DFT results

the Sr-Ru-Sn compound Sr3Ru4Sn4 (I-43m, no. 217) was studied in r2SCAN+rVV10, where its formation energy equals -0.38 eV atom⁻¹.
Within PET-MAD-S 1.6 (machine-learned potential), the Mg-Y-Cd compound MgY2Cd4 (C2/m, no. 12) is found to have a formation energy of -0.32 eV atom⁻¹.
titanium aluminide (I4_1/amd, no. 141) was studied in r²SCAN, where its formation energy equals -0.41 eV atom⁻¹. Experimentally, TiAl (P4/mmm) has a formation enthalpy of -80.2 kJ/mol.
Al2 Ga2 Ru1 Sc3 Zn1 (Amm2, no. 38) was studied in GGA-PBEsol, where its formation energy equals -0.60 eV atom⁻¹.
Within DFT-LDA, MnCuFeGe3 (manganese copper iron germanide) (Imma, no. 74) (remark: doubtful: it includes the strain energy of another functional's geometry) is found to have a formation energy of -0.04 eV atom⁻¹.
Within PET-OMat-S+D3(BJ) (machine-learned potential), ordered MoS1.5Te0.5 (P2/m, no. 10) is found to have a formation energy of -0.82 eV atom⁻¹.
the Pd-Zn-Bi compound Pd9ZnBi2 (P4/mmm, no. 123) was studied in r²SCAN, where its formation energy equals -0.29 eV atom⁻¹.
LaInZnTeSe2 (Pm) was studied in TM (remark: doubtful: it includes the strain energy of another functional's geometry), where its formation energy equals -0.95 eV atom⁻¹.
NbAuAl (P63/mmc) was studied in GGA-PBEsol, where its formation energy equals -0.33 eV atom⁻¹.
the Sr-Mg compound SrMg4 (I4/m, no. 87) was studied in r2SCAN+SOC (remark: doubtful: it includes the strain energy of another functional's geometry), where its formation energy equals 0.01 eV atom⁻¹.
Ge2 Pd3 Pt3 Si1 (P-6, no. 174) was studied in HSE, where its formation energy equals -0.75 eV atom⁻¹.
Co3Ge4 (cobalt germanide) (C2/m, no. 12) was studied in DFT-LDA (remark: doubtful: it includes the strain energy of another functional's geometry), where its formation energy equals -0.26 eV atom⁻¹.
Within r2SCAN+D3(BJ), BeHg3S4 (beryllium mercury sulfide) (I-42m, no. 121) is found to have a formation energy of -0.50 eV atom⁻¹.
Ca2AgInSe4 (calcium silver indium selenide) (I-42m, no. 121) was studied in N12, where its formation energy equals -0.95 eV atom⁻¹.
Cd6 S1 Se4 Te1 (C2, no. 5) was studied in DFT-LDA (remark: doubtful: it includes the strain energy of another functional's geometry), where its formation energy equals -0.51 eV atom⁻¹.
Within optPBE-vdW, a two-dimensional crystal of Cu2MoSe4 (copper molybdenum selenide) (I-42m, no. 121) (1 ML) (remark: doubtful: it includes the strain energy of another functional's geometry) is found to have a formation energy of -0.24 eV atom⁻¹.
Within HSE, O6 Ru1 Te1 Tl1 (P312, no. 149) (remark: doubtful: it includes the strain energy of another functional's geometry) is found to have a formation energy of -0.84 eV atom⁻¹.
Ge2 Ru7 Si5 (P4/mmm, no. 123) was studied in GGA-PBEsol, where its formation energy equals -0.59 eV atom⁻¹.
Within MS2, ordered Zr0.5Ti2.5Fe2Cu (I4/mmm, no. 139) (remark: doubtful: it includes the strain energy of another functional's geometry) is found to have a formation energy of -0.27 eV atom⁻¹.
Ag1 As1 Li1 Mn1 Te4 (I-4, no. 82) was studied in optB86b-vdW (remark: doubtful: it includes the strain energy of another functional's geometry), where its formation energy equals -0.11 eV atom⁻¹.
Within r²SCAN, Pt7Sn3 (C2/m) (remark: doubtful: it includes the strain energy of another functional's geometry) is found to have a formation energy of -0.35 eV atom⁻¹.
Within r2SCAN+SOC, the Au-Zn compound Au3Zn (P-6m2, no. 187) (remark: doubtful: it includes the strain energy of another functional's geometry) is found to have a formation energy of -0.09 eV atom⁻¹.
ordered Ba0.5Sr1.5Sb2O7 (Amm2, no. 38) was studied in r²SCAN, where its formation energy equals -2.26 eV atom⁻¹.
the Cr-Pd-Au compound CrPd3Au (C2/c, no. 15) was studied in MACE-MPA-0 (machine-learned potential) (remark: not the ground state), where its formation energy equals -0.05 eV atom⁻¹.
Cr4Co3IrC2 (chromium cobalt iridium carbide) (Cm, no. 8) was studied in r²SCAN (remark: doubtful: it includes the strain energy of another functional's geometry), where its formation energy equals 0.19 eV atom⁻¹.
Within BEEF-vdW, ordered Sc3Al0.5Ga0.5O (Fmmm, no. 69) is found to have a formation energy of -1.41 eV atom⁻¹.
Within r2SCAN+SOC, the Mg-Hf-Ir compound MgHf2Ir3 (P4/mmm, no. 123) (remark: doubtful: it includes the strain energy of another functional's geometry) is found to have a formation energy of -0.87 eV atom⁻¹.
Within MACE-MPA-0 (machine-learned potential), pyrite-type ruthenium dioxide is found to have a formation energy of -1.06 eV atom⁻¹. Measurements on RuO2 (P42/mnm) find a formation enthalpy of -305.1 kJ/mol (298 K, Kubaschewski thermochemical tables).
Within mBEEF, N1 P2 W3 (P-62c, no. 190) is found to have a formation energy of 0.05 eV atom⁻¹.
Within r²SCAN, the Nb-V-Rh compound Nb2V3Rh (P6_3/mmc, no. 194) is found to have a formation energy of -0.25 eV atom⁻¹.
the Mo-Ni-Al compound MoNi2Al (P4/mmm, no. 123) was studied in GGA-PBEsol, where its formation energy equals -0.32 eV atom⁻¹.
Within SCAN, Ta2NbTe4 (tantalum niobium telluride) (Pm, no. 6) (remark: doubtful: it includes the strain energy of another functional's geometry) is found to have a formation energy of -0.35 eV atom⁻¹.